First-principles data

Calculations on NiAs2O6 (P-31m) (+2% biaxial strain in the (0001) plane) with PBE yield a lattice parameter a of 4.952 Å, a unit-cell edge length c of 4.428 Å, a ρ of 5.378 g/cc, an average nearest-neighbor distance of 1.914 Å, a minimum distance from O to its nearest neighbors of 1.884 Å and a largest O–ligand distance in the first coordination shell of 1.884 Å. Experiment gives unstrained NiAs2O6 (P-31m) a = 4.758, c = 4.435 Å (neutron powder diffraction). Calculations on a 2D form of TiSSe (on the lattice of HfSSe) with PET-OMat-S (machine-learned potential) yield a wavenumber of the lowest-lying optical phonon at the Brillouin zone centre (negative if imaginary) of -71.71 cm⁻¹. With PBEsol, we obtain for TiAl3 (titanium trialuminide) (P4/mmm) a wavenumber of the lowest-lying optical phonon at the Brillouin zone centre (negative if imaginary) of 104.0 cm⁻¹. With PBE, we obtain for Mn2Co4GeSb (R-3m) (-2% biaxial strain in the (0001) plane) a density of states N(E) averaged over approximately E_F ± 0.2 eV of 0.315 states/eV per atom, an electron spin polarization in an energy window around E_F of 51.06 % and a max. atomic spin moment m_s of 3.425 Bohr magnetons. Calculations on In3GaSbP3 (R3m) (-0.5% biaxial strain in the (0001) plane) with PBE yield a V/N of 27.1 A^3/atom. Calculations on ordered AlP0.5As0.5 (R3m) with PBE0 yield a calculated lowest direct bandgap of 3.638 eV. With PBEsol, we obtain for In2AlSbAs2 (P3m1) a wavenumber of the lowest-lying optical phonon at the Brillouin zone centre (negative if imaginary) of 28.68 cm⁻¹. With LDA, we obtain for LiCuZrS3 (Cmcm) (remark: doubtful: it includes the strain energy of another functional's geometry) an E_form of -1.31 eV/atom. Calculations on CoNi3Al4 (Pm) with r2SCAN (remark: doubtful: it includes the strain energy of another functional's geometry) yield an E_form of -0.53 eV/atom. With MACE-MPA-0 (machine-learned potential), we obtain for MoNi3 (Pmmn) (+1.5% shear strain between [010] and [001]) an energy difference ΔE with respect to the unstrained lattice of 0.898 meV/atom and a shear stress τ of 1.602 GPa. Calculations on HfZrTi2O8 (Imm2) (+1.6% biaxial strain in the (001) plane) with PBEsol yield a calculated bandgap of 2.39 eV. Calculations on NbW2ReS8 (Pmm2) (+1.6% uniaxial strain along [001]) with GFN1-xTB (tight binding) (remark: doubtful: it relaxed to a cell whose proportions differ from the given one's by over 8%) yield a hole effective mass m_h* harmonically averaged over directions of 0.637 m₀, an energy difference ΔE with respect to the unstrained lattice of 2.016 meV/atom and a tension-positive uniaxial stress of 2.404 GPa. Calculations on BaMg2P2 (P-3m1) with LDA yield a V/N of 23.9 A^3/atom. Calculations on AlB7N8 (Imm2) with GFN1-xTB (tight binding) (remark: doubtful: it relaxed to a cell whose proportions differ from the given one's by over 8%) yield a calculated lowest direct bandgap of 0.959 eV. Calculations on γ′-tetranickel nitride with LDA yield a V/N of 9.6 A^3/atom. Calculations on ordered Sn0.25Ge0.75O2 (Pmmm) (+1.5% biaxial strain in the (001) plane) with PBE yield a largest Ge–ligand distance in the first coordination shell of 2.026 Å and a strain along the (001) plane normal of -0.374 %.